{"compound": "magnesium zinc bromide MgZnBr4", "system": "2D slab, on the lattice of MgCdBr4", "method": "r²SCAN", "calculated smallest direct gap [eV]": 4.143}
{"compound": "indium copper gallium oxide InCuGa2O4", "space_group": "P-6m2, no. 187", "method": "GGA-PBE", "lattice constant a [Å]": 3.027, "lattice constant c [Å]": 12.39, "density [g/cm³]": 6.448, "mean distance to the nearest neighbour [Å]": 1.998}
{"compound": "lithium strontium phosphide LiSrP", "space_group": "P-62m, no. 189", "method": "PET-OMat-S (machine-learned potential)", "formation energy [eV per atom]": -0.97}
{"compound": "L21 Fe2CoGa", "method": "GGA-PBE", "volume [Å³ per atom]": 12.0, "measured": "volume = 11.99 Å³/atom (diffraction)"}
{"compound": "VAl5 intermetallic", "space_group": "R-3c, no. 167", "method": "GGA-PBE", "formation energy [eV per atom]": -0.17}
{"compound": "Mg8S7Se", "space_group": "P3m1", "method": "DFT-LDA", "volume [Å³ per atom]": 22.2}
{"compound": "SrLiSn intermetallic", "space_group": "P6_3/mmc, no. 194", "system": "+0.5% biaxial strain in the (0001) plane", "method": "TPSS", "volume [Å³ per atom]": 28.8}
{"compound": "TiWO5", "space_group": "Pmm2", "system": "-1.6% uniaxial strain along [010]", "method": "r²SCAN", "lattice constant a [Å]": 3.830, "lattice constant b [Å]": 12.46, "lattice constant c [Å]": 3.827, "density [g/cm³]": 5.667, "mean distance to the nearest neighbour [Å]": 1.810, "shortest distance from Ti to its first shell of neighbours [Å]": 1.734}
{"compound": "GeSe2", "space_group": "P-3m1, no. 164", "method": "DFT-LDA", "density of states within about 0.2 eV of the Fermi level [states/eV per atom]": 0.284, "mean Fermi velocity [10⁵ m/s]": 3.451, "shear modulus (Hill average) [GPa]": 17.47, "Young's modulus (Hill average) [GPa]": 45.40, "elastic constant C11 [GPa]": 118.8, "elastic constant C12 [GPa]": 44.38, "measured": "GeSe2 (amorphous): shear modulus = 10 GPa, Young's modulus = 27.5 GPa"}
{"compound": "PtNi2 intermetallic", "space_group": "Immm, no. 71", "system": "-3% uniaxial strain along [100], other dimensions held", "method": "GGA-PBEsol", "mean distance to the nearest neighbour [Å]": 2.520, "shortest distance from Pt to its first shell of neighbours [Å]": 2.545, "longest distance from Pt to its first shell of neighbours [Å]": 2.560}
{"compound": "indium aluminum oxide InAlO3", "space_group": "C2/m, no. 12", "method": "HSE06@PBE", "calculated band gap [eV]": 3.56}
{"compound": "AlVO2Se2", "space_group": "Cmmm", "system": "on the lattice of AlTaO2Se2", "method": "PW91", "density of states within about 0.2 eV of the Fermi level [states/eV per atom]": 0.673, "spin polarisation near the Fermi level [%]": 58.11, "largest spin moment on one atom [μB]": 1.173}
{"compound": "tungsten molybdenum oxide WMoO6", "space_group": "P4/mmm, no. 123", "system": "at 16 GPa", "method": "vdW-DF-cx", "density of states within about 0.2 eV of the Fermi level [states/eV per atom]": 0.089}
{"compound": "C40 TaGe2", "system": "+2.25% biaxial strain in the (0001) plane", "method": "GGA-PBEsol", "lattice constant a [Å]": 5.055, "lattice constant c [Å]": 6.688, "density [g/cm³]": 10.98, "mean distance to the nearest neighbour [Å]": 2.659, "shortest distance from Ge to its first shell of neighbours [Å]": 2.654, "longest distance from Ge to its first shell of neighbours [Å]": 2.938, "measured": "unstrained TaGe2 (CrSi2 type, P6222): a = 4.948 Å, density = 11.392 g/cm³ (X-ray density)"}
{"compound": "tungsten sulfide WS2", "system": "2D slab", "method": "PBE0@PBE", "ionization potential [eV]": 6.28}
{"compound": "titanium chromium aluminum nitride Ti2Cr2AlN3", "space_group": "P6_3mc, no. 186", "method": "GGA-PBE", "formation energy [eV per atom]": -0.93}